Simulation summary

[DFT-r2SCAN] SrAlSnH (space group #156), temperature: 600, doping: 20: transport effective mass of electrons for n = 10²⁰ cm⁻³ at 600 K = 0.30 m₀, Nv*K* for electrons (n = 10²⁰ cm⁻³, T = 600 K) = 8.1, maximum n-type power factor along the best axis at 600 K (τ = 10 fs) = 67.5 μW/(cm K²), p-type conductivity mass at 600 K and a doping level of 10²⁰ cm⁻³ = 0.38 m₀, p-type Fermi surface complexity factor Nv*K* at 10²⁰ cm⁻³ and 600 K = 1.6, peak thermoelectric power factor (PF) for holes along the most favourable axis at 600 K with a constant relaxation time of 10 fs = 17.1 μW/(cm K²)
[DFT-r2SCAN] K2MgCl4 (space group #139): cell volume per atom = 27 Å^3/atom
[rev-vdW-DF2] Pb2GaI5 (space group #156): calculated density = 5.66 g cm⁻³
[optB86b-vdW] Bi2GeI2 (space group #166): enthalpy of formation = -0.2 eV atom⁻¹
[DFT-r2SCAN] ScIr5P (space group P4/mmm): calculated density = 16.64 g cm⁻³, E_coh = 6.70 eV atom⁻¹, DOS at the Fermi level = 0.669 per eV per atom
[r2SCAN+rVV10] Cs3SbSe3 (space group P213): cell volume per atom = 42 Å^3/atom [measured: volume = 42.44 Å³/atom (diffraction)]
[r2SCAN+rVV10] NaZnP (space group #194): calculated density = 3.38 g cm⁻³, decomposition energy ΔEd (compound minus competing phases) = -104 meV atom⁻¹, E_coh = 2.66 eV atom⁻¹
[DFT-HSE06] BeAlWN3 (space group #156): computed VBM–CBM gap = 1.6 eV